Calculations on lithium substituting for silicon in β-Lu2Si2O7 (1 of 6 replaced) with HSE yield a computed largest energy gap near the Fermi level of 3.483 eV, a computed electronic gap between occupied and empty levels of 1.322 eV, a net μ_spin per cell of 3 μ_B and a maximum atom-resolved spin moment of 0.771 μ_B. As measured, undoped Lu2Si2O7 (C2/m) has an optical gap of 7.15 eV (10 K, exciton peak in synchrotron VUV luminescence excitation).
Calculations on tantalum substituting for titanium in L12 TiIr3 (1 of 8 replaced) with MACE-MPA-0 (machine-learned potential) yield a substitutional energy of 0.13 eV.
Calculations on YMnGe (No. 129) with r²SCAN yield a net spin moment of 1.23 μB/atom.
With HSE, we obtain for the (11-20) facet of RbNaTeBr6 (No. 149) (film thickness 11.0 Å) a computed smallest valence-to-conduction band gap at the same k-point of 1.680 eV.